orthorhombic Ca$_2$GeO$_4$ (No. 61) by r²SCAN -> volume per atom 11.7 A^3/atom [experiment: Ca2GeO4 (Pnma): volume 14.46 Å³/atom (295 K, diffraction)]
Zn8SeS7 (Pmn21) by r²SCAN+rVV10 -> volume per atom 19.7 A^3/atom
orthorhombic iron arsenide (FeAs$_2$) (No. 58) by r²SCAN -> volume per atom 15.0 A^3/atom [experiment: volume 15.24 Å³/atom (diffraction)]
trigonal LiTlBaMgP$_2$O$_{12}$S (No. 147) by r²SCAN+rVV10 -> volume per atom 12.4 A^3/atom
monoclinic lithium bismuth oxide (LiBi$_3$O$_8$) (No. 14) by r²SCAN -> volume per atom 13.1 A^3/atom
cubic Zn$_3$Si$_7$P$_6$ (No. 217) by r²SCAN -> volume per atom 19.3 A^3/atom
monoclinic Sr$_5$O$_{10}$As$_2$ (No. 4) by HSE -> volume per atom 16.6 A^3/atom
tetragonal HgAg$_2$GeTe$_4$ (No. 121) by r²SCAN+rVV10 -> volume per atom 31.6 A^3/atom